Computed values

According to PET-OMAD-S (machine-learned potential), hexagonal TaSi₂ has a VRH shear modulus G of 127.2 GPa, a Young's modulus E in the Hill approximation of 308.6 GPa, a second-order elastic constant C11 of 338.8 GPa, a second-order elastic constant C12 of 71.16 GPa, a second-order elastic constant C13 of 102.7 GPa and a second-order elastic constant C33 of 391.1 GPa. Experiment gives it a shear modulus of 151 GPa (295 K, resonant ultrasound spectroscopy), a Young's modulus of 359 GPa (295 K, resonant ultrasound spectroscopy), a C11 of 375.3 GPa (resonant ultrasound spectroscopy), a C12 of 78.4 GPa (resonant ultrasound spectroscopy), a C13 of 90.1 GPa (resonant ultrasound spectroscopy) and a C33 of 476.7 GPa (at room temperature, by resonant ultrasound spectroscopy).

At the PET-OMAD-S (machine-learned potential) level, rock-salt ZnO shows a VRH shear modulus G of 71.32 GPa, a Young's modulus E in the Hill approximation of 188.0 GPa, a second-order elastic constant C11 of 238.9 GPa, a second-order elastic constant C12 of 138.3 GPa, a second-order elastic constant C44 of 90.15 GPa and a Poisson's ratio ν_H in the Hill approximation of 0.318. In experiments on ZnO (P63mc), the shear modulus is 46 GPa (polycrystal, 298 K), the Young's modulus is 123.5 GPa (ceramic, pore-free) and the Poisson's ratio is 0.34.

At the DFT-PBEsol level, B2 RbCl shows a VRH shear modulus G of 11.73 GPa, a Young's modulus E in the Hill approximation of 29.54 GPa, a second-order elastic constant C11 of 44.79 GPa, a second-order elastic constant C12 of 8.22 GPa and a second-order elastic constant C44 of 8.65 GPa. When RbCl (cubic, Fm-3m) is measured, the Young's modulus is 21 GPa (polycrystal, 293 K). When RbCl (rock salt, Fm-3m) is measured, the shear modulus is 7.64 GPa (300 K, Hill average of single-crystal elastic constants, ultrasonic pulse).

At the DFT-PBEsol level, 2H-ZnS shows a VRH shear modulus G of 33.88 GPa, a Young's modulus E in the Hill approximation of 88.96 GPa, a second-order elastic constant C11 of 127.0 GPa, a second-order elastic constant C12 of 60.72 GPa and a second-order elastic constant C13 of 46.91 GPa. In experiments on it, the shear modulus is 33.3 GPa (single crystal), the Young's modulus is 87.3 GPa (single crystal), the C11 is 122 GPa (single crystal, ultrasonic), the C12 is 59 GPa (single crystal, ultrasonic) and the C13 is 50.9 GPa.

At the PET-MAD-S 1.6 (machine-learned potential) level, trigonal SnAgAuIn (P3m1) shows a VRH shear modulus G of 11.10 GPa, a Young's modulus E in the Hill approximation of 31.52 GPa, a second-order elastic constant C11 of 74.23 GPa, a second-order elastic constant C12 of 68.68 GPa, a second-order elastic constant C13 of 47.09 GPa and a second-order elastic constant C33 of 119.8 GPa.

According to PET-OMAD-S (machine-learned potential), ScAlN2 (R-3m) has a VRH shear modulus G of 147.5 GPa, a Young's modulus E in the Hill approximation of 363.3 GPa, a second-order elastic constant C11 of 449.0 GPa, a second-order elastic constant C12 of 127.2 GPa, a second-order elastic constant C13 of 97.33 GPa and a second-order elastic constant C33 of 488.4 GPa.

According to DFT-PBEsol, zinc-blende CuBr (at p = 1 GPa) has a VRH shear modulus G of 12.16 GPa, a Young's modulus E in the Hill approximation of 34.17 GPa, a second-order elastic constant C11 of 68.96 GPa, a second-order elastic constant C12 of 55.80 GPa and a second-order elastic constant C44 of 18.31 GPa. As measured, CuBr (F-43m) at ambient pressure has a C11 of 43.5 GPa, a C12 of 34.9 GPa and a C44 of 14.7 GPa.

According to DFT (LDA), rock-salt BaO (Fm-3m) has a VRH shear modulus G of 40.68 GPa, a Young's modulus E in the Hill approximation of 105.5 GPa, a second-order elastic constant C11 of 155.9 GPa, a second-order elastic constant C12 of 51.34 GPa, a second-order elastic constant C44 of 34.37 GPa and a highest Γ-point phonon frequency of the simulation cell of 167.7 cm-1. Measurements on it find a shear modulus of 36.7 GPa (rock salt, 280 K, adiabatic, Hill average of single-crystal constants, ultrasonic pulse), a C11 of 122 GPa (cubic, single crystal, 298 K), a C12 of 50 GPa (experimental value quoted from Madelung's handbook) and a C44 of 34 GPa (single crystal, single-crystal ultrasonics).

According to PBE+D3(BJ), hexagonal GaBNAs (P6̄m2) has a VRH shear modulus G of 42.76 GPa, a Young's modulus E in the Hill approximation of 107.5 GPa, a second-order elastic constant C11 of 387.2 GPa, a second-order elastic constant C12 of 139.4 GPa, a second-order elastic constant C13 of 2.36 GPa and a second-order elastic constant C33 of 29.07 GPa.

According to PET-OMAD-S (machine-learned potential), matlockite (PbFCl) has a VRH shear modulus G of 19.60 GPa, a Young's modulus E in the Hill approximation of 52.46 GPa, a second-order elastic constant C11 of 83.06 GPa, a second-order elastic constant C12 of 42.95 GPa, a second-order elastic constant C13 of 42.85 GPa and a second-order elastic constant C33 of 66.34 GPa.

According to DFT-PBEsol, rhombohedral In₂ScGaN₄ (R3̄m) has a VRH shear modulus G of 105.7 GPa, a Young's modulus E in the Hill approximation of 268.8 GPa, a second-order elastic constant C11 of 351.5 GPa, a second-order elastic constant C12 of 141.2 GPa and a second-order elastic constant C13 of 99.21 GPa.

According to DFT-PBEsol, cubic K₃P (Fm3̄m) has a VRH shear modulus G of 8.38 GPa, a Young's modulus E in the Hill approximation of 21.59 GPa, a second-order elastic constant C11 of 21.05 GPa, a second-order elastic constant C12 of 15.05 GPa and a second-order elastic constant C44 of 16.14 GPa.

At the PET-OMAD-S (machine-learned potential) level, cubic Pb₃SnTe₄ (Pm3̄m) shows a VRH shear modulus G of 20.96 GPa, a Young's modulus E in the Hill approximation of 54.24 GPa, a highest Γ-point phonon frequency of the simulation cell of 78.99 cm-1, a mixing energy relative to PbTe and SnTe in the Fm3̄m structure of 3.310 meV per atom, a Poisson's ratio ν_H in the Hill approximation of 0.294 and a polycrystalline P-wave velocity of 3.017 km s⁻¹.

At the DFT-PBEsol level, rock-salt KH shows a VRH shear modulus G of 11.14 GPa, a Young's modulus E in the Hill approximation of 26.71 GPa, a second-order elastic constant C11 of 32.13 GPa, a second-order elastic constant C12 of 6.15 GPa, a second-order elastic constant C44 of 10.05 GPa and a highest Γ-point phonon frequency of the simulation cell of 651.3 cm-1.

According to DFT-PBEsol, ferroelectric LiNbO3 (R3c) (at 16 GPa) has a VRH shear modulus G of 82.55 GPa, a Young's modulus E in the Hill approximation of 214.7 GPa, a second-order elastic constant C11 of 281.6 GPa, a second-order elastic constant C12 of 123.0 GPa and a second-order elastic constant C13 of 127.3 GPa. In experiments on LiNbO3 (R3c) at ambient pressure, the shear modulus is 68 GPa, the Young's modulus is 170 GPa, the C11 is 203 GPa (single crystal, constant field), the C12 is 53 GPa (single crystal, constant field) and the C13 is 75 GPa (single crystal).

According to DFT-PBEsol, zinc-blende ZnSe ((111) plane strained biaxially by -1%) has a VRH shear modulus G of 28.69 GPa, a Young's modulus E in the Hill approximation of 75.73 GPa, an E_strained − E_unstrained of 2.321 meV per atom, a Poisson's ratio ν_H in the Hill approximation of 0.320 and a polycrystalline P-wave velocity of 4.458 km s⁻¹. When unstrained ZnSe (F-43m) is measured, the shear modulus is 29.1 GPa, the Young's modulus is 67.2 GPa (polycrystal, 298 K, chemical vapour deposited) and the longitudinal speed of sound is 4.58 km/s. When unstrained ZnSe (sphalerite, F-43m) is measured, the Poisson's ratio is 0.28 (CVD material).

At the PET-MAD-S 1.6 (machine-learned potential) level, trigonal ZnMgSe₂ (P3m1) shows a VRH shear modulus G of 21.58 GPa, a Young's modulus E in the Hill approximation of 56.98 GPa, a second-order elastic constant C11 of 83.25 GPa, a second-order elastic constant C12 of 38.99 GPa, a second-order elastic constant C13 of 33.30 GPa and a second-order elastic constant C33 of 97.32 GPa.

According to DFT (LDA), tetragonal Cs₂HF (P4/mmm) has a VRH shear modulus G of 10.26 GPa, a Young's modulus E in the Hill approximation of 26.58 GPa, a highest Γ-point phonon frequency of the simulation cell of 563.0 cm-1, a Poisson's ratio ν_H in the Hill approximation of 0.295, a polycrystalline P-wave velocity of 2.758 km s⁻¹ and a polycrystalline shear wave velocity of 1.487 km s⁻¹.

According to DFT-PBEsol, SiSn (P-6m2) (-1.6% biaxial strain in the (0001) plane) has a VRH shear modulus G of 35.73 GPa, a Young's modulus E in the Hill approximation of 91.38 GPa, a second-order elastic constant C11 of 124.6 GPa, a second-order elastic constant C12 of 48.88 GPa, a second-order elastic constant C13 of 32.13 GPa and a second-order elastic constant C33 of 143.8 GPa.

At the PET-OMAD-S (machine-learned potential) level, monoclinic NbAs₂ (C2/m) shows a VRH shear modulus G of 74.23 GPa, a Young's modulus E in the Hill approximation of 185.5 GPa, a Poisson's ratio ν_H in the Hill approximation of 0.250, a polycrystalline P-wave velocity of 5.424 km s⁻¹, a polycrystalline shear wave velocity of 3.133 km s⁻¹ and an elastic Debye temperature θ_D of 396.8 K.

At the DFT-PBEsol level, tetragonal HgCdS₂ (P4̄m2) shows a VRH shear modulus G of 16.56 GPa, a Young's modulus E in the Hill approximation of 45.56 GPa, a highest Γ-point phonon frequency of the simulation cell of 282.5 cm-1, a mixing energy relative to HgS and CdS in the F4̄3m structure of 3.352 meV per atom, a Poisson's ratio ν_H in the Hill approximation of 0.376 and a polycrystalline P-wave velocity of 3.655 km s⁻¹.

At the PET-OMAD-S (machine-learned potential) level, Ba2Mg4SbAs3 (Cm) shows a VRH shear modulus G of 29.44 GPa, a Young's modulus E in the Hill approximation of 71.77 GPa, a highest Γ-point phonon frequency of the simulation cell of 279.9 cm-1, a mixing energy relative to BaMg₂Sb₂ and BaMg₂As₂ in the P3̄m1 structure of 11.74 meV per atom, a Poisson's ratio ν_H in the Hill approximation of 0.219 and a polycrystalline P-wave velocity of 4.363 km s⁻¹.

According to PET-MAD-S 1.6 (machine-learned potential), tetragonal Al₂YInN₄ (I4̄) has a VRH shear modulus G of 63.95 GPa, a Young's modulus E in the Hill approximation of 169.0 GPa, a second-order elastic constant C11 of 231.0 GPa, a second-order elastic constant C12 of 126.2 GPa, a second-order elastic constant C13 of 138.5 GPa and a second-order elastic constant C33 of 166.9 GPa.

According to PET-OMAD-S (machine-learned potential), antifluorite K₂S has a VRH shear modulus G of 10.64 GPa, a Young's modulus E in the Hill approximation of 26.96 GPa, a second-order elastic constant C11 of 35.65 GPa, a second-order elastic constant C12 of 11.15 GPa, a second-order elastic constant C44 of 9.68 GPa and a highest Γ-point phonon frequency of the simulation cell of 186.3 cm-1.

According to PET-OMat-S (machine-learned potential), B1 InN has a VRH shear modulus G of 90.39 GPa, a Young's modulus E in the Hill approximation of 225.9 GPa, a second-order elastic constant C11 of 232.4 GPa, a second-order elastic constant C12 of 109.2 GPa, a second-order elastic constant C44 of 116.9 GPa and a Poisson's ratio ν_H in the Hill approximation of 0.249.

At the PET-MAD-S 1.6 (machine-learned potential) level, LuAg (Pm-3m) shows a VRH shear modulus G of 30.58 GPa, a Young's modulus E in the Hill approximation of 80.82 GPa, a second-order elastic constant C11 of 103.2 GPa, a second-order elastic constant C12 of 61.74 GPa, a second-order elastic constant C44 of 39.71 GPa and a Poisson's ratio ν_H in the Hill approximation of 0.322.

According to DFT (LDA), trigonal Bi₂Mg₃ (P3̄m1) (using the Mg₃Sb₂ cell parameters) has a VRH shear modulus G of 19.69 GPa, a Young's modulus E in the Hill approximation of 53.05 GPa, a second-order elastic constant C11 of 83.12 GPa, a second-order elastic constant C12 of 55.60 GPa, a second-order elastic constant C13 of 37.67 GPa and a second-order elastic constant C33 of 92.52 GPa. Experimentally, unstrained Bi2Mg3 (P-3m1) has a shear modulus of 13.4 GPa (resonant ultrasound spectroscopy) and a Young's modulus of 36 GPa (by resonant ultrasound spectroscopy).

According to DFT-PBEsol, tetragonal PbMg₄Si (P4/mmm) has a VRH shear modulus G of 31.25 GPa, a Young's modulus E in the Hill approximation of 76.84 GPa, a highest Γ-point phonon frequency of the simulation cell of 309.6 cm-1, a mixing energy relative to Mg₂Pb and Mg₂Si in the Fm3̄m structure of 23.14 meV per atom, a Poisson's ratio ν_H in the Hill approximation of 0.229 and a polycrystalline P-wave velocity of 4.782 km s⁻¹.

At the DFT-r2SCAN level, tetragonal MgSrO₂ (P4/mmm) shows a VRH shear modulus G of 76.45 GPa, a Young's modulus E in the Hill approximation of 187.7 GPa, a Poisson's ratio ν_H in the Hill approximation of 0.228, a polycrystalline P-wave velocity of 7.131 km s⁻¹, a polycrystalline shear wave velocity of 4.233 km s⁻¹ and an elastic Debye temperature θ_D of 579.0 K.

At the PET-OMAD-S (machine-learned potential) level, tetragonal La₂AsP (P4/mmm) shows a VRH shear modulus G of 16.16 GPa, a Young's modulus E in the Hill approximation of 45.28 GPa, a highest Γ-point phonon frequency of the simulation cell of 147.0 cm-1, a mixing energy relative to LaP and LaAs in the Fm3̄m structure of 3.711 meV per atom, a Poisson's ratio ν_H in the Hill approximation of 0.401 and a polycrystalline P-wave velocity of 4.149 km s⁻¹.

At the DFT-PBEsol level, rhombohedral YNaSe₂ (R3̄m) ((0001) plane strained biaxially by -0.8%) shows a VRH shear modulus G of 27.07 GPa, a Young's modulus E in the Hill approximation of 67.21 GPa, a second-order elastic constant C11 of 95.18 GPa, a second-order elastic constant C12 of 26.24 GPa and a second-order elastic constant C13 of 23.81 GPa.

According to DFT-PBEsol, BeTe (F-43m) (-1.6% biaxial strain in the (001) plane) has a VRH shear modulus G of 42.22 GPa, a Young's modulus E in the Hill approximation of 104.4 GPa, an E_strained − E_unstrained of 4.302 meV per atom, a direction-averaged in-plane stress σ_ip (positive for tension) of -1.860 GPa and a Poisson's ratio ν_H in the Hill approximation of 0.236.